Benchmark for Ca2N (R-3m)

### Bulk modulus
| source | value | notes |
|---|---|---|
| r2SCAN0, Reuss's bound, as under hydrostatic pressure | 34.6 GPa | calculated |
| PBE0 | 36.4 GPa | calculated |
| PBE0, Reuss's bound, as under hydrostatic pressure | 33.6 GPa | calculated |
| r2SCAN | 36.6 GPa | calculated |
| optB86b-vdW, Reuss's bound, as under hydrostatic pressure | 34.8 GPa | calculated |
| optB86b-vdW | 37.1 GPa | calculated |
| PBE, Reuss's bound, as under hydrostatic pressure | 32 GPa | calculated |
| RPBE, Reuss's bound, as under hydrostatic pressure | 29.8 GPa | calculated |
| PBEsol | 36.3 GPa | calculated |
| PBE | 34.5 GPa | calculated |
| r2SCAN+D4 | 37.1 GPa | calculated |
| PBE+D3 | 37.6 GPa | calculated |
| LDA | 39.2 GPa | calculated |
| revPBE | 32.6 GPa | calculated |
| experiment | 48.9 GPa | powder, synchrotron XRD in a diamond anvil cell without pressure medium |
| experiment | 45 GPa | synchrotron powder XRD in a diamond-anvil cell at room temperature |

### Lattice constant a
| source | value | notes |
|---|---|---|
| revTPSS | 3.599 Å | calculated |
| rVV10 | 3.603 Å | calculated |
| PBE0 | 3.598 Å | calculated |
| BLYP | 3.635 Å | calculated |
| AM05 | 3.563 Å | calculated |
| r2SCAN+rVV10 | 3.58 Å | calculated |
| r2SCAN0 | 3.593 Å | calculated |
| HSE06+D3 | 3.542 Å | calculated |
| BEEF-vdW | 3.617 Å | calculated |
| PBE | 3.609 Å | calculated |
| r2SCAN | 3.601 Å | calculated |
| OFR2 | 3.571 Å | calculated |
| LDA | 3.507 Å | calculated |
| PBEsol | 3.557 Å | calculated |
| experiment | 3.638 Å | anti-CdCl2 type |
| experiment | 3.627 Å | 298 K, diffraction |